compound; space group; case; theory; result; experiment
TiAgZn6; P4/mmm; Zr substituting for Ti, 1 in 4; DFT (PBEsol); substitution energy -0.27 eV; -
magnesium cadmium mercury sulfide (Mg2CdHg5S8); I-42m; -; PET-MAD-S 1.6 (machine-learned potential); "transverse speed of sound in a polycrystal 1.572 km/s; elastic Debye temperature 180.4 K"; -
intermetallic Co5PtNi2; Cm; -; DFT (PBEsol); magnetic moment 1.24 μB/atom; -
SrCd6Zn2Ag2; Amm2; -; PET-OMat-S (machine-learned potential); formation energy -0.13 eV/atom; -
barium europium nickel oxide (BaEu2NiO5); Immm; -; DFT (r2SCAN); volume 14.1 Å³/atom; volume 14.24 Å³/atom (diffraction)
Z-phase TaCrN(110) surface; P4/nmm; 8.5 Å thick film; DFT (PBEsol); work function 3.81 eV; -
Sb2S2Se; R3m; As substituting for Se, 1 in 7; r²SCAN+D3(BJ); "lattice constant a 3.928 Å; lattice constant c 28.23 Å; mean distance from the doped site to its 3 nearest neighbours 2.703 Å; change in volume per atom 0.318 %"; -
intermetallic MgAu5Cu4; P4/mmm; neutral Cu(Mg), supercell size: 40 atoms; optB88-vdW; density of states within about 0.4 eV of the Fermi level 0.290 states/eV per atom; -